- Cd3Se2Te in Immm, No. 71: revTPSS density of states within about 0.2 eV of the Fermi level 0.170 states/eV per atom
- Ga5P4As in R3m, No. 160: PET-OMat-S (machine-learned potential) elastic constant C44 42.19 GPa, Poisson's ratio (Hill average) 0.232, Vickers hardness (empirical estimate) 7.118 GPa, longitudinal speed of sound in a polycrystal 5.640 km/s, transverse speed of sound in a polycrystal 3.333 km/s, elastic Debye temperature 395.9 K
- CrPb2O5 in C2/m, +1.6% uniaxial strain along [100]: DFT-LDA volume 15 Å³/atom; vs experiment: unstrained CrPb2O5 (C2/m): volume 15.86 Å³/atom (diffraction)
- AlIn3O6 in R3, No. 146: MACE-MPA-0 (machine-learned potential) lowest optical phonon at the zone centre (negative if imaginary) 127.7 cm⁻¹
- Pb2Ge2SSe7 in Cm, No. 8, same cell size and shape as Sn2Ge2SSe7: vdW-DF-cx density of states within about 0.4 eV of the Fermi level 0.484 states/eV per atom
- VNbO4 in I-4m2, No. 119: MACE-MPA-0 (machine-learned potential) volume 13 Å³/atom
- rock salt PbSe, +2% biaxial strain parallel to (111): GGA-PBEsol lowest optical phonon at the zone centre (negative if imaginary) 40.27 cm⁻¹
- NbSeTe in P3m1: PBE+D3(BJ) density 7.160 g/cm³, mean distance to the nearest neighbour 2.671 Å, lattice constant a 3.499 Å, lattice constant c 26.19 Å